First-principles data

Crystal & Space group & Case & Functional & Remark & Result & experimental value \\
\hline
Li2Ag3In3 & Cm & - & DFT (PBE) & doubtful & lattice constant a 8.842 Å; lattice constant b 4.492 Å; lattice constant c 8.866 Å; longest distance from In to its first shell of neighbours 3.278 Å & - \\
CoAg & Pm$\bar{3}$m & - & MACE-MPA-0 (machine-learned potential) & - & volume 15 Å³ per atom & - \\
ScAsSe2Te & R3m & - & PBE+D3(BJ) & - & calculated band gap 0.3 eV & - \\
Hg$_2$SSe & P3m1 & - & DFT (PBE) & doubtful & shear modulus (Hill average) 13.38 GPa; Young's modulus (Hill average) 36.50 GPa; elastic constant C11 63.33 GPa; elastic constant C12 39.68 GPa; elastic constant C13 30.30 GPa; elastic constant C33 76.32 GPa & - \\
GaGe & I$\bar{4}$m2 & lattice parameters set to SnGe values & DFT (r2SCAN) & - & density of states within about 0.2 eV of the Fermi level 0.552 states/eV per atom & - \\
ZrTa$_2$C$_3$ & P2$_1$/m & uniaxially strained by +0.5% along [001] & DFT (r2SCAN) & - & calculated band gap 0.0 eV & - \\
cubic sodium sulfide & - & - & DFT (r2SCAN) & - & volume 23 Å³ per atom & volume = 23.39 Å³/atom (diffraction) \\
In$_2$Ga$_2$SSe$_3$ & P3m1 & uniaxially strained by +1% along [1$\bar{1}$00] & PBE+D3(BJ) & - & energy relative to the unstrained cell 0.539 meV/atom; uniaxial stress, positive in tension 0.662 GPa & - \\
CaGa$_4$O$_7$ & C2/c & - & DFT (PBE) & - & electron effective mass 0.36 electron masses & - \\
InAl$_3$As$_4$ & Cm & uniaxially strained by +1% along [001] & hybrid DFT (HSE06) & - & calculated smallest direct gap 2.014 eV & - \\
MgZnSn2O6 & R3 & at 4 GPa & DFT (r2SCAN) & - & electron effective mass 0.27 electron masses & - \\
Ti2NBr & P-6m2 & - & DFT (PBEsol) & - & density of states within about 0.2 eV of the Fermi level 0.573 states/eV per atom; mean Fermi velocity 2.975 10⁵ m/s; shear modulus (Hill average) 99.00 GPa; Young's modulus (Hill average) 242.6 GPa; elastic constant C11 307.7 GPa; elastic constant C12 86.07 GPa & - \\
TaWSSe$_3$ & P3m1 & - & optB88-vdW & - & density of states within about 0.2 eV of the Fermi level 0.436 states/eV per atom & - \\
anatase titanium dioxide & - & (110) plane strained biaxially by -3%, remaining dimensions unchanged & DFT (PBEsol) & without LO-TO splitting & highest zone-center phonon 690 cm⁻¹ & unstrained TiO2 (anatase, I41/amd): highest zone-centre phonon = 639 cm⁻¹ (powder, Raman) \\
wurtzite zinc oxide & - & +3% [0001] uniaxial strain, lateral dimensions fixed & DFT (PBEsol) & - & energy relative to the unstrained cell 6.862 meV/atom; uniaxial stress, positive in tension 6.452 GPa & - \\
Al4SbAs3 & P-43m & - & DFT (PBEsol) & - & elastic constant C44 45.54 GPa; Poisson's ratio (Hill average) 0.263; Vickers hardness (empirical estimate) 5.381 GPa; longitudinal speed of sound in a polycrystal 5.424 km/s; transverse speed of sound in a polycrystal 3.078 km/s; elastic Debye temperature 348.1 K & - \\